First-principles data

compound & symmetry & case & functional & remark & result & measured \\
\hline
high-temperature hexagonal CsCuCl$_{3}$ & P6$_{3}$/mmc, no. 194 & under an applied pressure of 3 GPa & LDA & doubtful: the smearing may have much effect on the result & density of states within about 0.2 eV of the Fermi level 0.851 states/eV per atom; spin polarisation near the Fermi level -57.34 %; largest spin moment on one atom 0.407 μB & CsCuCl3 (hexagonal, P6122) at ambient pressure: ordered moment 0.58 μB (for Cu, 4.2 K) \\
BiCuSeO & P4/nmm, no. 129 & under an applied pressure of 10 GPa & LDA & without LO-TO splitting & highest zone-center phonon 469 cm-1 & - \\
Ag$_{3}$Cu$_{3}$Sn$_{2}$ & Pm, no. 6 & +2% [001] uniaxial strain & PBE & doubtful & energy relative to the unstrained cell 1.236 meV/atom & - \\
CaZn$_{2}$Cu$_{3}$ & Cmmm, no. 65 & -1.5% [100] uniaxial strain & r2SCAN & - & lattice constant a 5.146 Å; lattice constant b 8.861 Å; lattice constant c 4.100 Å; density 6.422 g/cm³; mean distance to the nearest neighbour 2.593 Å; shortest distance from Ca to its first shell of neighbours 2.952 Å & - \\
body-centered cubic Na & - & - & PBE & - & volume 38 Å³/atom & volume 37.71 Å³/atom (5 K, diffraction) \\
In$_{2}$CN & P4/mmm, no. 123 & cell parameters taken from Zr$_{2}$CN & PBE & - & mean distance to the nearest neighbour 2.325 Å; mean distance from the In site to its 6 nearest neighbours 2.327 Å & - \\
BaMgOS & Cmcm, no. 63 & - & PBEsol & - & hole mass (harmonic mean over directions) 0.748 m_e; shear modulus (Hill average) 35.19 GPa; Young's modulus (Hill average) 88.24 GPa; Poisson's ratio (Hill average) 0.254; longitudinal speed of sound in a polycrystal 4.931 km/s & - \\
La$_{5}$YO$_{9}$ & P3m1, no. 156 & - & SevenNet-l3i5 (machine-learned potential) & - & elastic constant C44 52.59 GPa; Poisson's ratio (Hill average) 0.387; longitudinal speed of sound in a polycrystal 4.889 km/s; transverse speed of sound in a polycrystal 2.099 km/s; elastic Debye temperature 279.3 K & - \\
Pb$_{4}$GeSe$_{3}$Te$_{2}$ & Cm, no. 8 & cell parameters taken from Pb$_{4}$SnSe$_{3}$Te$_{2}$ & HSE06 & - & calculated smallest direct gap 0.767 eV & - \\
ordered AlTe$_{0.5}$Se$_{0.25}$S$_{0.25}$ & P3m1, no. 156 & - & PBE+D3(BJ) & - & lattice constant a 3.860 Å; lattice constant c 16.46 Å; density 3.707 g/cm³; mean distance to the nearest neighbour 2.517 Å; shortest distance from Te to its first shell of neighbours 2.624 Å; longest distance from Te to its first shell of neighbours 2.624 Å & - \\
LaLuAl$_{2}$O$_{6}$ & R32, no. 155 & - & revPBE & - & electron effective mass 1.99 m_e & - \\
MoRuSi & F-43m & - & r2SCAN & without LO-TO splitting & highest zone-center phonon 312 cm-1 & - \\